DFT results

CoPt4Cu7 (space group P2/m) by DFT (PBEsol) => magnetization M 0.22 μB/atom
NiB (space group I41/amd), (110) surface, 4.1 Å film by TM => WF 5.33 eV
MnAlSi(001) (space group P4/nmm, No. 129), t_film = 11.4 Å by hybrid DFT (HSE06) => N(E) within ~0.2 eV of EF 0.267 states/eV per atom, spin polarization ratio near the Fermi energy -6.35 %, highest spin magnetic moment among all atomic sites 3.359 Bohr magnetons
CoAl (space group P213) by PET-OMat-S (machine-learned potential) => aggregate compressional wave velocity VP 6.541 km/s, transverse acoustic velocity vT in polycrystalline form 3.452 km/s, θD from the mean sound velocity 500.1 K [measured: CoAl (Pm-3m): Debye temperature 630 K (calorimetric, adiabatic low-temperature calorimetry)]
MgNiIn5 (space group P4/mmm), neutral In vacancy (11-fold site), 28-atom cell by DFT (LDA) => N(E) within ~0.4 eV of EF 0.458 states/eV per atom
La2Ir4SbAs3 (space group P-4m2), neutral Ir vacancy (site 2 of 3), 30-atom cell by DFT (PBEsol) => N(E) within ~0.4 eV of EF 0.507 states/eV per atom
MgTi5 (space group P-6m2, No. 187), neutral Ti(Mg) defect, 24-atom host supercell by vdW-DF3-opt2 => N(E) within ~0.4 eV of EF 1.232 states/eV per atom
Ag4CdGe2S7 (space group Cc), Te substituting for S (site 6 of 7), 1 in 14 by hybrid DFT (HSE06) => substitutional energy 0.50 eV
Sc4N2Se3 (space group C2/m, No. 12) by DFT (PBEsol) => min. optical phonon freq. at Γ (imag. as negative) 80.21 cm^-1
SrZnSb2 (space group P4/nmm, No. 129) by DFT (PBEsol) (remark: doubtful) => N(E) within ~0.4 eV of EF 0.183 states/eV per atom
indium vanadate-I, Hg(In) defect (site 1 of 2), 1 out of 4 by DFT (PBEsol) => total magnetic moment per cell 1 Bohr magnetons, highest spin magnetic moment among all atomic sites 0.136 Bohr magnetons
titanium orthosilicate(10-10) (space group P6_3mc, No. 186), t_film = 4.8 Å by mTASK => calculated energy band gap 2.30 eV
Ag4SiSe4(010) (space group Cm, No. 8), t_film = 17.6 Å by vdW-DF-cx (remark: doubtful: it includes the strain energy of another functional's geometry) => γ_surf 0.36 J m-2
CsPbI2Cl (space group Pmn2_1, No. 31) by PET-MAD-S 1.6 (machine-learned potential) => transverse acoustic velocity vT in polycrystalline form 1.196 km/s, θD from the mean sound velocity 114.3 K
Cs2TeI4(101) (space group I4/mmm, No. 139), t_film = 6.4 Å by r2SCAN+D3(BJ)-ATM => electron affinity 3.22 eV
SnGe6Si (space group Cm, No. 8), In(Ge) defect (site 4 of 12), 1 out of 36 by PET-OMat-S (machine-learned potential) => substitutional energy 0.46 eV
Pd2AuAgSn4 (space group P2/m) by GAM => N(E) within ~0.4 eV of EF 0.368 states/eV per atom
HfZrPtS6 (space group P3m1) by r2SCAN+D3(BJ) => a 3.608 angstrom, c-axis lattice parameter 16.91 angstrom
Mg3Ir2PdIn3 (space group P-62m, No. 189) by DFT (PBEsol) => min. optical phonon freq. at Γ (imag. as negative) 67.89 cm^-1
PtSeTe (space group P3m1, No. 156), neutral V(Te) defect (site 4 of 4), 36-atom supercell, referenced to the pure elements by TM (remark: doubtful: it includes the strain energy of another functional's geometry) => ΔEf 1.78 eV
Ta4VGe3 (space group I4/mcm) by r2SCAN+SOC (remark: doubtful: it includes the strain energy of another functional's geometry) => formation enthalpy -0.42 eV atom⁻¹
La2YNi (space group Pnma, No. 62), neutral La(Y) defect, 32-atom host supercell by hybrid DFT (HSE06) => calculated highest occupied to lowest unoccupied eigenvalue gap 0.000 eV
Sc5TeSe5 (space group P-1, No. 2) by DFT (r2SCAN) => a 5.546 angstrom, cell parameter along the b axis 6.730 angstrom, c-axis lattice parameter 7.803 angstrom
Nb2WMo3 (space group Cmmm, No. 65) by r2SCAN+SOC => N(E) within ~0.4 eV of EF 0.520 states/eV per atom